DFT results

Ti₂FeIr₂PdAl₂ (space group No. 115), +1% equibiaxial strain in (001) by HSE12s => electronic density of states near the Fermi level (within about 0.2 eV) 0.375 states/eV per atom, spin polarization near E_F 26.63 %, highest spin magnetic moment among all atomic sites 2.978 μ_B
BaZn₂GeAs (space group No. 107) by vdW-DF3-opt2 => electronic density of states near the Fermi level (within about 0.2 eV) 0.373 states/eV per atom
HgIn₂Te₄ (space group No. 111) by PBEsol => V/N 34.6 A^3/atom; vs measured: HgIn2Te4 (I-4): volume 33.81 Å³/atom (diffraction)
CuAu-ordered copper aluminum diselenide, -0.8% strain applied along the [110] axis by HSE06+D3 => cell parameter a 3.880 Å, cell parameter along the c axis 5.720 Å, mass per unit volume 4.792 g/cc, average nearest-neighbour interatomic distance 2.457 Å, minimum first-shell coordination distance d_min of Cu 2.457 Å, longest Cu–neighbour distance in the first coordination sphere 2.761 Å; vs measured: unstrained CuAlSe2 (chalcopyrite, I-42d): density 4.7 g/cm³